First-principles data

At the GGA-PBEsol level, La2ScInO6 (space group P21/c) (at 9 GPa) shows an atomic volume of 12.8 Å^3/atom. According to r2SCAN+D3(BJ), C₂₈H₁₆N₂ (space group C2/c, No. 15) has an atomic volume of 9.9 Å^3/atom. Measurements on it find a volume of 10.38 Å³/atom (190 K, diffraction). According to MACE-MPA-0 (machine-learned potential), Bi2Te3O10 (space group C2/c) (remark: doubtful: it relaxed to a cell whose proportions differ from the given one's by over 8%) has an atomic volume of 17.6 Å^3/atom. At the GGA-PBEsol level, Rb2TlAuH6 (space group Fm-3m) shows an atomic volume of 15.0 Å^3/atom. According to GGA-PBEsol, Lu₂NBi (space group P4/nmm, No. 129) (at 8 GPa) has an atomic volume of 19.5 Å^3/atom. At the N12 level, MnFeGe₂ (space group P4/mmm, No. 123) (-1.5% isotropic strain within the (100) plane) shows an atomic volume of 11.6 Å^3/atom. At the rVV10 level, carbon dioxide (space group P4₂/mnm, No. 136) (at 1 GPa) shows an atomic volume of 12.7 Å^3/atom. Experiment gives CO2 (Pa-3) at ambient pressure a volume of 14.82 Å³/atom (150 K, diffraction). At the Stillinger-Weber (force field) level, Hg₃Zn₅S₆Se₂ (space group P3m1, No. 156) (-1.6% isotropic strain within the (0001) plane) shows an atomic volume of 22.0 Å^3/atom.